Computed values

* PdP2S6 (C2), freestanding sheet, 2 monolayers: v2-sregTM calculated VBM–CBM gap 0.84 eV
* MnP-type platinum monogermanide: HSE03 calculated VBM–CBM gap 0.00 eV; vs observed: band gap = 0 eV (a metal, no gap)
* hexagonal ditantalum nitride (P-31m): r2SCAN+SOC calculated VBM–CBM gap 0.00 eV; vs observed: Ta2N (phase not stated): band gap = 0 eV (metallic, no gap)
* CuSe2Cl (P2_1/c), freestanding sheet, 3 monolayers: HISS+SOC calculated VBM–CBM gap 1.93 eV; vs observed: bulk CuSe2Cl (P21/c): optical gap = 1.6 eV (single crystal, 298 K, spectral reflectance)
* Mg2NF (I41/amd), (001) surface, 7.5 Å film: r2SCAN meta-GGA calculated VBM–CBM gap 2.27 eV
* Ca-Ag-Ga compound CaAgGa4 (C2/m): r2SCAN meta-GGA calculated VBM–CBM gap 0.00 eV
* rhodium nickel phosphide (RhNiP) (P-62m): r2SCAN meta-GGA calculated VBM–CBM gap 0.00 eV
* Pd3In2As (Cmc21): HISS calculated VBM–CBM gap 0.00 eV
* CsAuClF2 (C2/m): PBEsol+D3(BJ) calculated VBM–CBM gap 1.26 eV
* Co-Pt-Ni compound Co4Pt5Ni (P4/mmm), (110) face, film thickness 5.7 Å: HSE06 hybrid DFT calculated VBM–CBM gap 0.00 eV
* SrAg2GeSi (I4mm), (100) surface, 4.4 Å film: HSE06 hybrid DFT calculated VBM–CBM gap 0.00 eV
* calcium zinc phosphide (CaZnP) (C2/m): HSEsol calculated VBM–CBM gap 1.08 eV